1. Ta$_2$W$_5$ (C2/m): EAM (force field) volume 16 Å³/atom
2. Be$_4$Zn$_2$Se$_5$Te (P3m1), ε$_{biax}$ = -0.5% in the (0001) plane: DFT-HSE06 volume 20 Å³/atom
3. MnIrZn$_4$ (C2/m): DFT-HSE06 volume 14 Å³/atom
4. A-La$_2$O$_3$: DFT-PBEsol volume 16 Å³/atom [experimental value: La2O3 (Ia-3): volume 18.62 Å³/atom (diffraction)]
5. TlHBr$_2$ (I4/mcm): MACE-MPA-0 (machine-learned potential) volume 30 Å³/atom
6. Zr$_3$Pd$_5$ (P4/mmm): DFT-PBEsol volume 17 Å³/atom
7. NpBr$_3$ (P6$_3$/m), ε$_{biax}$ = +1.6% in the (0001) plane: r²SCAN-L volume 31 Å³/atom [experimental value: unstrained NpBr3 (P63/m): volume 29.73 Å³/atom (diffraction)]
8. MgPd$_6$Ga (P4/mmm): DFT-HSE06 volume 15 Å³/atom